First-principles data

formula; symmetry; system; method; cell volume per atom [Å3/atom]; expt.
RuTiZrPb3O9; Amm2; +2.4% biaxial strain in the (100) plane; r2SCAN; 13.6; -
AlRhCo; F-43m; -; r2SCAN; 15.8; -
PuSb; P4/mmm; -; PBEsol; 25.0; PuSb (Fm-3m): volume 30.39 Å³/atom (diffraction)
ZnCd2Mg2Te5; Imm2; -; r2SCAN; 33.2; -
Ga5In3Sb5As3; Pmm2; +1% biaxial strain in the (100) plane; r2SCAN; 29.2; -
Ni2ZrSi5; I4/mmm; -; r2SCAN; 13.7; -
CoTi2; I4/mmm; +1.2% uniaxial strain along [110]; HSE06; 14.9; unstrained CoTi2 (Fd-3m): volume 12.70 Å³/atom (diffraction)
Ga2CuPS2; I-4m2; +1.5% uniaxial strain along [001]; TM; 19.0; -